With PBEsol, we obtain for awaruite (FeNi3) (+2.4% (110) biaxial strain) an atomic volume of 10.9 Å³/atom. In experiments on unstrained FeNi3 (Pm-3m), the volume is 11.14 Å³/atom (diffraction).
Calculations on CsCl-type RhTi with SCAN yield a density of states within about 0.2 eV of the Fermi energy of 1.342 states/eV per atom and a Fermi velocity averaged over the Fermi surface of 3.613 10⁵ m/s.
Calculations on BaCaZr2O6 (space group P4/mmm) with PET-OMat-S+D3(BJ) (machine-learned potential) yield an atomic volume of 14.4 Å³/atom.
Calculations on ordered Sn1.5Ge1.5N4 (space group R3) with PET-OMat-S (machine-learned potential) yield an atomic volume of 13.6 Å³/atom.
With PET-OMat-S (machine-learned potential), we obtain for NiCo5Fe2 (space group P4/mmm) a formation energy of 0.02 eV atom⁻¹.
Calculations on cubic Pb2MgTeO6 with r2SCAN (remark: without LO-TO splitting) yield a top zone-centre optical mode of 776 1/cm. In the lab, it shows a highest zone-centre phonon of 761 cm⁻¹ (powder, Raman).
Calculations on half-Heusler CuCdSb (constrained to the MgCuSb lattice) with PET-OMat-S (machine-learned potential) yield a longitudinal wave velocity of the polycrystalline aggregate of 4.165 km s⁻¹, a polycrystalline transverse sound velocity of 1.982 km s⁻¹ and a Θ_D (elastic) of 243.8 K.
With PET-OMat-S+D3(BJ) (machine-learned potential), we obtain for 1T-HfS2 (space group P-3m1) (-1% uniaxial strain along [11-20]) (remark: without LO-TO splitting) a top zone-centre optical mode of 340 1/cm. Experiment gives unstrained HfS2 (P-3m1) a highest zone-centre phonon of 338 cm⁻¹ (Raman at room temperature).